First-principles data

- ZrTa$_{2}$B$_{6}$ (P6/mmm): r2SCAN total magnetic moment per atom 0.0 μ_B/atom
- monoclinic Ni$_{3}$Sn$_{4}$(100)/monoclinic Cu$_{2}$SiSe$_{3}$(010): r2SCAN+rVV10 with HSE06 band edges (remark: this method failed a lab check: a barrier's change between two metals on one substrate) electron injection barrier 0.608 eV, hole injection barrier 0.806 eV
- cubic BaF$_{2}$(111)/paraelectric BaAl$_{2}$O$_{4}$(0001) heterointerface: r2SCAN+rVV10 with HSE06 band edges valence band discontinuity ΔE$_{v}$ (positive if higher in BaF$_{2}$) -1.99 eV, conduction band discontinuity ΔE$_{c}$ (positive if higher in BaF$_{2}$) 1.21 eV
- HfLa on amorphous HfSiO4: r2SCAN with HSE06 band edges (remark: a learned potential made the glass; doubtful) hole injection barrier 5.07 eV
- Rh(001) on SiO2(110) (rutile structure): r2SCAN+rVV10 film–substrate separation 1.90 Å
- BeZnGa$_{4}$SnGeP$_{8}$ (P$\bar{4}$2$_{1}$m): r2SCAN average volume per atom 20 Å^3/atom
- spinel Mg$_{2}$GeO$_{4}$(110)/cubic MgAl$_{2}$O$_{4}$(110) junction: r2SCAN+rVV10 interface separation energy 4.60 J/m^2, minimum interfacial distance 1.76 Å, interface dipole potential 0.423 eV
- antifluorite Ir$_{2}$P(111)/β-BaCu$_{4}$S$_{3}$(010): r2SCAN+rVV10 with HSE06 band edges (remark: this method failed a lab check: a barrier's change between two metals on one substrate) electron injection barrier 0.171 eV, hole injection barrier 0.695 eV
- TiO$_{2}$(100) (P4$_{2}$/mnm)/tetragonal ZnF$_{2}$(101) heterointerface: r2SCAN+rVV10 with HSE06 band edges valence band discontinuity ΔE$_{v}$ (positive if higher in TiO$_{2}$) 1.67 eV, conduction band discontinuity ΔE$_{c}$ (positive if higher in TiO$_{2}$) -1.11 eV
- P42/mnm TiO2(100) on C2/m Ga2O3(100): r2SCAN+rVV10 interface separation energy 0.714 J/m^2, minimum interfacial distance 1.92 Å, interface dipole potential 0.551 eV
- film of TiN(001) on Zr-terminated orthorhombic perovskite-type CaZrO$_{3}$(010): r2SCAN+rVV10 (remark: this method failed a lab check: a work of adhesion's change between two substrates) work of interfacial separation per unit area 2.06 J/m^2, W$_{ad}$ (capped at 2γ_metal) 2.06 J/m^2
- NaTa$_{x}$Sb$_{1-x}$O$_{3}$ (x = 0.5)/PbTiO$_{3}$ heterojunction, coherently strained to (001)-oriented NdGaO$_{3}$: a dielectric-dependent hybrid+SOC (remark: this method failed a lab check: barrier for electrons) conduction band discontinuity ΔE$_{c}$ (positive if higher in PbTiO$_{3}$) -1.19 eV
- cubic SrSe(100)/SiC(110) (F$\bar{4}$3m) junction, fit 2: r2SCAN+rVV10 interface separation energy 1.33 J/m^2, minimum interfacial distance 2.57 Å, interface dipole potential -2.17 eV
- amorphous La0.7Sr0.3O1.35 on GaN: r2SCAN with hybrid band edges (remark: a learned potential made the glass) valence band offset (VBO, barrier for holes) 0.0380 eV
- PtSi/In$_{2}$AsP(110) interface: r2SCAN interface energy 0.695 J/m^2
- antifluorite Rh$_{2}$P(100)/cubic BaO(100): r2SCAN+rVV10 with HSE06 band edges (remark: this method failed a lab check: a barrier's change between two metals on one substrate) electron injection barrier 0.0211 eV, hole injection barrier 3.21 eV
- α-Ga$_{2}$O$_{3}$: r2SCAN shear elastic modulus 104 GPa, E-modulus 271 GPa; vs experiment: Ga2O3 (C2/m): shear modulus 79.9 GPa (single crystal, resonant ultrasound spectroscopy); Ga2O3 (R-3c): Young's modulus 283.4 GPa (film, (0001) face, nanoindentation)
- orthorhombic PbZrO$_{3}$(001)/cubic SrZrO$_{3}$(100) heterointerface: r2SCAN+rVV10 with HSE06 band edges valence band discontinuity ΔE$_{v}$ (positive if higher in PbZrO$_{3}$) 0.733 eV, conduction band discontinuity ΔE$_{c}$ (positive if higher in PbZrO$_{3}$) -0.582 eV
- orthorhombic BaSiO$_{3}$(001)/rock-salt LiI(110) heterointerface: r2SCAN+rVV10 with HSE06 band edges valence band discontinuity ΔE$_{v}$ (positive if higher in BaSiO$_{3}$) -1.75 eV, conduction band discontinuity ΔE$_{c}$ (positive if higher in BaSiO$_{3}$) -0.258 eV
- ZrGe2 on InAs(110): r2SCAN with HSE06 band edges (remark: this method failed a lab check: a barrier's change between two contacts on one III–V crystal; this method failed a lab check: a barrier's change between two nitrides or other such compounds on Si or Ge) electron injection barrier -0.415 eV, hole injection barrier 0.665 eV
- zinc-blende BN, partner: Ag(001): PBEsol W$_{ad}$ on Ag(001) (PBEsol) 0.28 J/m^2
- bilayer MnSe2: r2SCAN+rVV10 out-of-plane interlayer stiffness 49.1 GPa/nm, interlayer shear force constant per unit area 15.0 GPa/nm, interlayer gap measured between outermost atom centers 3.11 Å
- PbFCl-type NdOCl(001)/tetragonal Pb$_{2}$ZrTiO$_{6}$(110) [perovskite (100)] heterointerface: r2SCAN+rVV10 with HSE06 band edges (remark: 4f levels left out) valence band discontinuity ΔE$_{v}$ (positive if higher in NdOCl) -2.74 eV
- P63/mmc Hf(10-10) on P63mc GaN(10-10): r2SCAN+rVV10 minimum interfacial distance 2.01 Å, interface dipole potential -0.406 eV